First-principles data

The (010) surface of Zr4CN3 in C2/m (6.4 Å film) was studied in DFT-PBEsol, where its mean distance to the nearest neighbour equals 2.145 Å, its distance between the film's outermost nuclei equals 4.710 Å and its shortest distance between two atoms equals 2.070 Å.

A 2D form of monoclinic MoNbS4 in Cm (layer number N = 1) was studied in r2SCAN+rVV10, where its work function equals 6.17 eV.

Within DFT-PBEsol, a neutral Zn vacancy in Mg3Zn2O5 in I4/mmm (50-atom cell, from the pure elements) is found to have a defect formation energy of 4.22 eV.

Within DFT-PBEsol, the (110) surface plane of MgO (magnesia) (11.9 Å thin film) is found to have a mean distance to the nearest neighbour of 2.053 Å, a distance between the film's outermost nuclei of 10.35 Å and a shortest distance between two atoms of 2.007 Å.

Within DFT-PBE, Ga replacing Si (Ga_Si) in orthorhombic nickel monosilicide in Pnma (1 out of 16) is found to have a density of states within about 0.4 eV of the Fermi level of 0.289 states/eV per atom.

Within PET-OMAD-S (machine-learned potential), Nb8C3N3 in C222 is found to have a shear modulus (Hill average) of 133.4 GPa, a Young's modulus (Hill average) of 340.4 GPa, a highest zone-centre vibration of the computed cell of 677.7 cm⁻¹, an energy of mixing from Nb4N3 and Nb4C3 in the I4/mmm structure of 0.405 meV/atom, a Poisson's ratio (Hill average) of 0.275 and a longitudinal speed of sound in a polycrystal of 7.286 km/s.

Within rev-vdW-DF2, trigonal W3NbS7Se in P3m1 is found to have a density of states within about 0.4 eV of the Fermi level of 0.211 states/eV per atom.

Within PET-MAD-S 1.6 (machine-learned potential), the (11-20) surface plane of trigonal Al2InP2As in P3m1 (4.0 Å thin film) is found to have a surface energy of 0.67 J/m².

Within PW91, In2PSb in P3m1 (remark: doubtful: it includes the strain energy of another functional's geometry) is found to have an energy of formation of -0.11 eV per atom.

SrCaPCl in P4/mmm was studied in revPBE+D3(BJ), where its mean electron mass equals 0.26 electron masses.

Experimentally, Ir (Fm-3m) has a product of resistivity and mean free path of 3.8 10⁻¹⁶ Ω m² (film, 295 K, by Fuchs' model, Fuchs-Sondheimer fit of resistivity against thickness). fcc Ir in Fm-3m was studied in DFT-PBEsol, where its density of states within about 0.4 eV of the Fermi level equals 0.942 states/eV per atom, its Drude plasma energy (mean over directions) equals 10.69 eV and its resistivity times mean free path, ρλ (mean over directions) equals 3.680 10⁻¹⁶ Ω m².

orthorhombic Ga4CoTh in Cmcm was studied in DFT-PBEsol, where its density of states within about 0.4 eV of the Fermi level equals 0.418 states/eV per atom.

The (11-20) surface plane of CuPt-ordered Ga2PAs (3.9 Å thin film) was studied in DFT-PBEsol, where its electron affinity equals 3.76 eV.

The (11-20) surface plane of rhombohedral LuRbSe2 in R-3m (8.3 Å thin film) was studied in HSE06@PBE, where its calculated band gap equals 3.02 eV.

Within DFT-PBE, the (11-20) surface plane of trigonal SnP (tin monophosphide) in P-3m1 (6.2 Å thin film) is found to have a work function of 4.36 eV.

The (11-20) surface plane of trigonal HgCdS2 in P3m1 (4.2 Å thin film) was studied in DFT-PBEsol, where its electron affinity equals 4.02 eV.